First-principles data

## MgNiTh2N4 (Pmm2), +4.5% shear strain between [001] and [100]
HSE12s results
remark: doubtful
calculated lowest direct bandgap: 1.779 eV

## MoPt2-type VPt2 (Immm), -0.75% biaxial strain in the (010) plane
PET-OMAD-S (machine-learned potential) results
average volume per atom: 14.1 Å3/atom
experiment: unstrained VPt2 (Immm): volume = 14.39 Å³/atom (diffraction)

## titanium nickel germanide (TiNiGe) (#62), +0.75% equibiaxial strain in (001)
r2SCAN results
E(ε) − E(0): 1.380 meV/atom
mean in-plane stress σ_∥ (positive = tensile): 2.138 GPa

## 3R-ZIS, +0.5% equibiaxial strain in (0001)
PET-OMAD-S+D3(BJ) (machine-learned potential) results
average volume per atom: 21.8 Å3/atom
experiment: unstrained ZnIn2S4 (R3m): volume = 22.65 Å³/atom (diffraction)